Crystal  Space group  Case  Method  Remark  Result  experiment
tetragonal Ge₂Se₇Sn₆Te  I4/mmm  -  r²SCAN  -  atomic volume 27 Å^3/atom  -
rhombohedral Ag₃Co₄  R3̄m  -  EAM (force field)  -  stiffness matrix element C44 43.91 GPa; Poisson's ratio from the Hill-averaged bulk and shear moduli 0.349; polycrystalline longitudinal elastic wave velocity vl 4.720 km/s; transverse elastic wave velocity in the polycrystal 2.275 km/s; elastic-constant Debye temperature TD 316.8 K  -
YTiTa2O8  P2  -  r²SCAN  -  average of the 8 shortest interatomic distances from the Ti site 2.383 angstrom  -
Sc5GaN6  C2/m  +3% biaxial strain in the (001) plane  PBE0-1/3  -  theoretical bandgap 2.7 eV  -
rhombohedral BBe₂F₂KO₃  R32  C2 starting geometry  SevenNet-l3i5+D3(BJ) (machine-learned potential)  -  E − E(R3̄c) -0.35 meV per atom  -
MnCu2Ga  Fm-3m  started as Fm-3m  r²SCAN  -  atomic volume 13 Å^3/atom  -
tetragonal indium antimonide  P4₂/mnm  -  PET-MAD-S 1.6+D3(BJ) (machine-learned potential)  -  enthalpy of formation -0.1 eV/atom  InSb (zincblende, F-43m): formation enthalpy = -29.3 kJ/mol (298 K)
CsNa2AsSe4  I-42m  on the lattice of CsNa2SbSe4  r²SCAN  -  stiffness matrix element C33 20.85 GPa; stiffness matrix element C44 6.85 GPa; Poisson's ratio from the Hill-averaged bulk and shear moduli 0.276; polycrystalline longitudinal elastic wave velocity vl 2.754 km/s; transverse elastic wave velocity in the polycrystal 1.531 km/s; elastic-constant Debye temperature TD 156.8 K  -
SrCaMgPAs  Cmc21  +3.6% biaxial strain in the (100) plane  GLLB-SC  -  theoretical lowest direct bandgap 2.699 eV  -
hexagonal BaCu₂Rh₃  P6/mmm  -  MACE-MPA-0 (machine-learned potential)  without LO-TO splitting  top zone-centre optical mode 199 cm⁻¹  -
tetragonal tungsten trioxide  P4/ncc  uniaxially strained by -0.75% along [001]  PBEsol  doubtful  conduction-band effective mass 0.26 m0  unstrained WO3 (P21/c): electron mass = 0.9 m_e (298 K, approximate value)
hexagonal B₂GeHf₄Zn  P6̄m2  -  PBEsol  -  electronic density of states near the Fermi level (within about 0.2 eV) 0.597 states/eV per atom  -
tetragonal AlCaInNi₂  I4̄m2  -  HSEsol  -  electronic density of states near the Fermi level (within about 0.2 eV) 0.422 states/eV per atom  -
wurtzite indium phosphide  -  -  HSE06  -  theoretical lowest direct bandgap 1.278 eV  InP (P63mc): band gap = 1.42 eV (nanostructure, 300 K, photoluminescence)
tetragonal sodium zinc antimonide  P4/nmm  under biaxial strain of +3% in the (001) plane  PBEsol  -  theoretical bandgap 0.0 eV  -
tetragonal silver zinc phosphate  I4̄  -  PBEsol  -  conduction-band effective mass 0.43 m0  -